Calculations on WNbB$_{2}$ [Amm2, No. 38] with MACE-MPA-0 (machine-learned potential) yield an atomic volume of 11.0 Å³ per atom.
Calculations on Nb$_{4}$Ti [C2/m, No. 12] with DFT (PBEsol) yield an atomic volume of 17.3 Å³ per atom.
With r2SCAN meta-GGA, we obtain for AlAgS$_{2}$ [Amm2, No. 38] an atomic volume of 21.1 Å³ per atom. In the lab, AlAgS2 (P3m1) shows a volume of 18.14 Å³/atom (diffraction).
Calculations on ZnPt$_{4}$Zr$_{2}$Mg [R3m, No. 160] (R3m-type order, 50% pairs of dissimilar atoms) with DFT (PBEsol) yield an atomic volume of 16.9 Å³ per atom.